## lithium bismuthate in R-3c, no. 167, at 4 GPa
SevenNet-0 (machine-learned potential) results
volume per atom: 12.2 Å³ per atom

## La3In in P63/mmc, no. 194, -2.4% biaxial strain in the (10-10) plane
PET-OMat-S (machine-learned potential) results
volume per atom: 32.3 Å³ per atom
expt.: unstrained La3In (Pm-3m): volume = 32.88 Å³/atom (diffraction)

## Hf3ZrSe8 in P-4m2, no. 115, at 12 GPa
PBE results
volume per atom: 21.4 Å³ per atom

## WTi2ReS8 in P-6m2
PBE+D3(BJ) results
volume per atom: 17.7 Å³ per atom

## zinc-blende aluminium phosphide, -1.6% uniaxial strain along [110]
PBEsol results
volume per atom: 20.3 Å³ per atom

## zinc-blende cadmium(II) oxide, +1% biaxial strain in the (110) plane
LDA results
volume per atom: 15.9 Å³ per atom
expt.: unstrained CdO (Fm-3m): volume = 12.95 Å³/atom (diffraction)

## Y2Sc2GaN5 in I4/mmm, no. 139
PBE results
volume per atom: 12.7 Å³ per atom

## Mg2PtPd in Fm-3m
PET-OMat-S (machine-learned potential) results
volume per atom: 16.0 Å³ per atom